Formula  Symmetry  Method  Result  lab value
Sc2NiBiO6  R3  r2SCAN+U  linear pressure coefficient of Eg -1.1 meV/GPa; theoretical bandgap volume deformation potential αV 0.17 eV; theoretical V(∂Eg^dir/∂V) 0.10 eV; d ln M/d ln V 0.24; B 158 GPa  -
CaTe2O5  Pbcn  DFT (r2SCAN)  linear pressure coefficient of Eg -20.0 meV/GPa; theoretical bandgap volume deformation potential αV 0.90 eV; theoretical V(∂Eg^dir/∂V) 0.90 eV; B 44.8 GPa  -
La3SbS6  Cmc21  r2SCAN+rVV10  linear pressure coefficient of Eg -197 meV/GPa; theoretical bandgap volume deformation potential αV 8.39 eV; theoretical V(∂Eg^dir/∂V) 8.90 eV; B 42.6 GPa  -
Li2CsBS3  Pnma  DFT (r2SCAN)  linear pressure coefficient of Eg -8.0 meV/GPa; theoretical bandgap volume deformation potential αV 0.19 eV; theoretical V(∂Eg^dir/∂V) 0.28 eV; B 23.6 GPa  -
Sn2CaBa3O6  P-3m1  DFT (r2SCAN)  linear pressure coefficient of Eg -3.7 meV/GPa; theoretical bandgap volume deformation potential αV 0.25 eV; theoretical V(∂Eg^dir/∂V) 0.59 eV; B 67.2 GPa  -
RhIrB2O6  R-3  DFT (r2SCAN)  linear pressure coefficient of Eg 20.3 meV/GPa; theoretical bandgap volume deformation potential αV -4.54 eV; theoretical V(∂Eg^dir/∂V) -4.64 eV; B 223 GPa  -
Ta2Sn2O7  Fd-3m  DFT (r2SCAN)  linear pressure coefficient of Eg -18.1 meV/GPa; theoretical bandgap volume deformation potential αV 3.01 eV; theoretical V(∂Eg^dir/∂V) 2.44 eV; B 166 GPa  -
chalcopyrite magnesium silicon nitride  -  DFT (r2SCAN)  linear pressure coefficient of Eg 6.8 meV/GPa; theoretical bandgap volume deformation potential αV -1.27 eV; theoretical V(∂Eg^dir/∂V) -0.01 eV; B 187 GPa  MgSiN2 (Pna21): bulk modulus = 184 GPa (powder)
BaSrAg2P2  P-3m1  r2SCAN+rVV10  linear pressure coefficient of Eg -9.6 meV/GPa; theoretical bandgap volume deformation potential αV 0.57 eV; theoretical V(∂Eg^dir/∂V) -3.72 eV; B 59.5 GPa  -
CsLi2O3H3  P2_1/m  DFT (r2SCAN)  linear pressure coefficient of Eg 241 meV/GPa; theoretical bandgap volume deformation potential αV -6.18 eV; theoretical V(∂Eg^dir/∂V) -6.18 eV; B 25.6 GPa  -
α-V2O5  Pmmn  r2SCAN+rVV10  linear pressure coefficient of Eg -92.1 meV/GPa; theoretical bandgap volume deformation potential αV 4.40 eV; theoretical V(∂Eg^dir/∂V) 2.40 eV; B 47.8 GPa  bulk modulus = 50 GPa
Zn2CaRb3F9  P-3m1  DFT (r2SCAN)  linear pressure coefficient of Eg 43.4 meV/GPa; theoretical bandgap volume deformation potential αV -3.11 eV; theoretical V(∂Eg^dir/∂V) -3.10 eV; B 71.7 GPa  -
lithium metatantalate  P2_13  DFT (r2SCAN)  linear pressure coefficient of Eg 18.5 meV/GPa; theoretical bandgap volume deformation potential αV -2.38 eV; theoretical V(∂Eg^dir/∂V) -2.18 eV; B 129 GPa  LiTaO3 (trigonal, R3c): bulk modulus = 126.36 GPa (298 K, Hill average of measured adiabatic single-crystal elastic constants)
C6H4AgN5  P-1  r2SCAN+rVV10  linear pressure coefficient of Eg -60.9 meV/GPa; theoretical bandgap volume deformation potential αV 0.91 eV; theoretical V(∂Eg^dir/∂V) 0.85 eV; B 14.9 GPa  -
Cs3Nb2Br9  P63/mmc  r2SCAN+rVV10  linear pressure coefficient of Eg -31.0 meV/GPa; theoretical bandgap volume deformation potential αV 0.50 eV; theoretical V(∂Eg^dir/∂V) 0.42 eV; d ln M/d ln V 0.13; B 16.2 GPa  -
GaZn2AgO4  I-42m  DFT (r2SCAN)  linear pressure coefficient of Eg 6.6 meV/GPa; theoretical bandgap volume deformation potential αV -0.88 eV; theoretical V(∂Eg^dir/∂V) -1.64 eV; B 133 GPa  -